When GaRuO₃ (space group P-1) is calculated with DFT-r2SCAN (remark: the magnetic order is undecided), the site magnetic moment (max.) is 0.69 μ_B, the net magnetization is 0.23 T and the magnetic energy difference ΔE = E_other − E_FM (lowest-energy other order) is 1 meV per magnetic atom. We ran r2SCAN+rVV10 on NiZrSe5 (space group P-1) and found that its magnetization M is 0.00 μB per atom. When Ti₂SnSe₆ (space group P-31m) is calculated with r2SCAN+rVV10, the mass density is 5.35 g/cm³, the decomposition energy (negative if stable) is 66 meV per atom, the cohesion energy is 4.23 eV atom⁻¹ and the DOS at E_F is 0.19 per eV per atom. When Be₂SnSiAs₄ (space group I-4) is calculated with DFT-r2SCAN, the volume is 20.6 A^3/atom. When LaCuO₃ (space group R-3c) is calculated with r2SCAN+U, the shear modulus is 70 GPa and the tensile modulus is 186 GPa. We ran r2SCAN+U on Li₃MnAl₃O₇ (space group P2₁) and found that its E_f is -2.86 eV atom⁻¹. We ran r2SCAN+rVV10 on TiCoNi₂Sb₄ (space group P3m1) and found that its E_f is -0.35 eV atom⁻¹. We ran r2SCAN+U on V2(PO4)F (space group I41/amd) and found that its site magnetic moment (max.) is 2.22 μ_B, its net magnetization is 0.00 T and its magnetic energy difference ΔE = E_other − E_FM (lowest-energy other order) is -192 meV per magnetic atom. We ran r2SCAN+rVV10 on MgO (space group P6₃/mmc) and found that its mass density is 3.58 g/cm³ and its cohesion energy is 5.24 eV atom⁻¹. As measured, MgO (Fm-3m) has a cohesive energy of 998 kJ/mol (heats of formation). As measured, MgO (magnesia, Fm-3m) has a density of 3.58 g/cm³. When MnRuAs (space group P-62m) is calculated with DFT-r2SCAN, the shear modulus is 74 GPa and the tensile modulus is 195 GPa. We ran DFT-HSE06 on AlBO₃ (space group C2/m) and found that its calculated minimum vertical gap between the valence and conduction bands is 8.46 eV. When CrGa₄Ge (space group Pnnm) is calculated with DFT-r2SCAN, the site magnetic moment (max.) is 2.31 μ_B, the net magnetization is 0.00 T, the absolute spin polarisation at the Fermi level is 0.00 % and the magnetic energy difference ΔE = E_other − E_FM (lowest-energy other order) is -95 meV per magnetic atom. We ran a learned potential, on a structure that the potential relaxed and DFT didn't on Mn₃WO₆ (space group Ia-3) and found that its volume after relaxation with a machine-learning interatomic potential instead of DFT is 11.72 A^3/atom, its energy of formation ΔE_f from a machine-learned interatomic potential at the geometry optimized with that potential rather than DFT is -2.152 eV atom⁻¹ and its MLIP energy above competing phases (MLIP-relaxed structure, no DFT relaxation) is 43 meV per atom. Measurements on Mn3WO6 (R-3) find a volume of 11.96 Å³/atom (diffraction). When AuInGa₂O₆ (space group C2/m) is calculated with DFT-r2SCAN, the E_f is -1.49 eV atom⁻¹. We ran DFT-r2SCAN on the (100) surface of BaAg2Se2 (space group I41/amd) and found that its ionization potential (IP) is 4.95 eV. We ran DFT-r2SCAN on ZnVO₂ (space group R-3m) and found that its magnetization M is 0.00 μB per atom.